Crystal & Space group & System & Method & Remark & Result & measured \\
\hline
Ge2 Se1 Sn2 Te3 & No. 6 & - & rev-vdW-DF2 & - & lattice parameter a 4.566 Å; lattice constant b 4.256 Å; cell parameter along the c axis 11.87 Å; density ρ 6.080 g/cc; mean nearest-neighbour (NN) spacing 2.759 Å; conventional unit-cell parameter β 90.51 degrees & - \\
Ba1 Hf1 O6 Sn1 Sr1 & No. 216 & - & PBEsol & - & lattice parameter a 8.220 Å; density ρ 7.392 g/cc; mean nearest-neighbour (NN) spacing 2.225 Å & - \\
hafnium zirconium sulfide (Hf$_{2}$ZrS$_{6}$) & No. 12 & -1.5% biaxial strain in the (001) plane & PBE+D3(BJ) & - & energy relative to the unstrained structure 3.164 meV/atom; direction-averaged in-plane stress σ$_{ip}$ (positive for tension) -1.609 GPa & - \\
BST50 & No. 8 & - & PBEsol & without LO-TO splitting & highest-frequency Γ mode without LO–TO splitting 735 1/cm & - \\
CdI2-type nickel dioxide & - & -0.75% biaxial strain in the (0001) plane & PBE+D3(BJ) & doubtful & mean clamped-ion dielectric constant 12.64 & - \\
B3 C3 Gd1 & No. 160 & - & PBEsol & - & density ρ 5.485 g/cc; mean nearest-neighbour (NN) spacing 1.665 Å; lattice parameter a 7.396 Å; cell parameter along the c axis 4.327 Å; average nearest-neighbor distance at the 6-coordinate Gd site 2.504 Å & - \\
B2 MgAu & - & +1.5% biaxial strain in the (111) plane & revPBE+D3(BJ) & - & volume 17 Å³ per atom & unstrained MgAu (Pm-3m): volume = 17.48 Å³/atom (diffraction) \\
iron nickel boride (FeNiB$_{2}$) & No. 74 & +4.5% biaxial strain in the (001) plane & SevenNet-l3i5 (machine-learned potential) & - & energy relative to the unstrained structure 31.82 meV/atom; direction-averaged in-plane stress σ$_{ip}$ (positive for tension) 13.91 GPa & - \\
zirconium tin selenide (ZrSnSe$_{4}$) & No. 164 & -2% biaxial strain in the (0001) plane & PBE0 & - & computed lowest direct bandgap 2.265 eV & - \\
Y2GaAlN4 & P2/m & on the lattice of Y2ScAlN4 & r²SCAN & - & lowest q = 0 optical phonon frequency ν$_{opt}$ (minus sign if imaginary) -70.92 1/cm & - \\
B2 IrAl & - & at 4 GPa & r²SCAN & - & lattice parameter a 2.979 Å; density ρ 13.77 g/cc; mean nearest-neighbour (NN) spacing 2.580 Å; shortest Ir–neighbor distance in the first coordination shell 2.580 Å; maximum first-shell bond length around iridium 2.580 Å; ΔV/V$_{0}$ -1.518 % & IrAl (CsCl type, Pm-3m) at ambient pressure: a = 2.983 Å; IrAl (Pm-3m) at ambient pressure: density = 13.709 g/cm³ (X-ray) \\
Sc2O2S & P63/mmc & +1% uniaxial strain along [1-100] & PBE & - & computed energy band gap 2.0 eV & - \\
fcc gold & - & - & WC & - & density of states within about 0.2 eV of the Fermi energy 0.284 states/eV per atom; average electron speed at the Fermi level 13.35 10⁵ m/s & - \\
Re1 S2 Se2 V1 & No. 156 & - & PBE+D3(BJ) & - & volume 17 Å³ per atom & - \\
palladium(II) selenide & No. 194 & - & PBE & - & density of states within about 0.2 eV of the Fermi energy 0.472 states/eV per atom; average electron speed at the Fermi level 4.776 10⁵ m/s & - \\
Ba1 Hf1 O2 S1 & No. 123 & - & AM05 & - & electron effective mass 0.39 m_e & - \\